Calculated properties

Pt4Cu3Sn [I4/mmm] was studied in r²SCAN, where its formation energy from the elements equals -0.30 eV per atom.
Within rSCAN, padmaite (PdBiSe) is found to have a density of states within about 0.4 eV of the Fermi energy of 0.397 states/eV per atom.
Within GGA-PBEsol, yttrium sulfide (Y2S3) [Ia-3, #206] is found to have a volume per atom of 24.8 Å3/atom. In experiments on Y2S3 (P21/m), the volume is 23.57 Å³/atom (293 K, diffraction).
Within r²SCAN, InAlB2N4 [I-42m] is found to have a bulk elastic modulus of 245 GPa.
Within GGA-PBEsol, ScCu3O6 [Cmmm, #65] (-0.5% uniaxial strain along [010]) is found to have a density of states within about 0.2 eV of the Fermi energy of 0.676 states/eV per atom, a strain energy per atom of 0.210 meV/atom and a uniaxial tensile stress (negative in compression) of -1.214 GPa.
MnRhCoSi [F-43m, #216] (-3% biaxial strain in the (001) plane, other dimensions held) was studied in PBEsol+DMFT, where its largest long-lived d-shell local moment in the paramagnetic state equals 3.464 Bohr magnetons and its largest instantaneous d-shell magnetic moment equals 3.633 Bohr magnetons.
Within HSE, YMgAl4 [F-43m, #216] is found to have a density of states within about 0.2 eV of the Fermi energy of 0.461 states/eV per atom.
Within MACE-MPA-0 (machine-learned potential), BaPbAl4S8 [P422] (+3% biaxial strain in the (100) plane) is found to have a volume per atom of 25.9 Å3/atom.
Within BEEF-vdW, Pt2Co5Ni3 [P3m1, #156] is found to have a volume per atom of 12.3 Å3/atom.
Co2Sn3 [R-3c] was studied in PBEsol+DMFT, where its largest long-lived d-shell local moment in the paramagnetic state equals 0.202 Bohr magnetons, its largest instantaneous d-shell magnetic moment equals 1.364 Bohr magnetons and its quasiparticle mass enhancement 1/Z equals 1.357.
Within r²SCAN, SrPdSb3 [I4mm] is found to have an elastic modulus C33 of 89.98 GPa, an elastic modulus C44 of 13.73 GPa, a Poisson's ratio (Voigt–Reuss–Hill average) of 0.403, a vL (polycrystal) of 3.406 km/s, a speed of sound (shear waves, polycrystal) of 1.374 km/s and a Debye temperature from elastic constants of 153.7 K.
Within r²SCAN, Sc6O3N2 [C2/m, #12] is found to have a cell length a of 5.493 Å, a b of 9.506 Å, a c lattice constant of 5.479 Å, a ρ of 4.254 g/cm³, a mean distance to the closest neighbouring atom of 2.184 Å and a β (conventional cell) of 109.4 °.
Hf4Ru3Zn [P4/mmm, #123] (on the lattice of Hf4Fe3Zn) was studied in r²SCAN, where its mean distance to the closest neighbouring atom equals 2.734 Å and its mean distance between the ruthenium site and the 8 closest atoms equals 2.734 Å.
VW2S6 [Cm] was studied in rev-vdW-DF2, where its formation energy from the elements equals -0.99 eV per atom.
CrAu8 [I4/mmm, #139] was studied in GGA-PBEsol, where its formation energy from the elements equals 0.03 eV per atom.
ordered Ba0.25Sr0.75TiO3 [Amm2, #38] (on the lattice of BaSr3Zr4O12) was studied in r²SCAN (remark: doubtful), where its hole effective mass (harmonic mean over directions) equals 1.361 m0.